DFT results

* K4SnS4 in P-43m, cubic: PBE0@PBE calculated direct band gap 3.761 eV
* cubic ZrO2 in Fm-3m: HSE06@PBE calculated direct band gap 5.776 eV [observed: ZrO2 (monoclinic, P21/c): smallest direct gap 5.3 eV (electron energy loss spectroscopy)]
* Mo2SSe3, two-dimensional structure: DFT (PBE) calculated direct band gap 1.489 eV
* WMoS2Se2 in P3m1, +2.4% biaxial strain in the (0001) plane: DFT-LDA calculated direct band gap 1.222 eV [observed: WMoS2Se2 (alloy, P63/mmc): optical gap 1.74 eV (nanostructure, UV-Vis absorbance)]
* K2Na2OI2 in I4/mmm: r2SCAN meta-GGA calculated direct band gap 1.997 eV
* SnGeO4 in I4_1md, tetragonal, -1.5% (001) biaxial strain: r2SCAN meta-GGA calculated direct band gap 1.848 eV
* Zn4SSe3 in Pm, monoclinic: DFT-LDA calculated direct band gap 1.238 eV
* aragonite CaCO3: HSE06@PBE calculated direct band gap 6.290 eV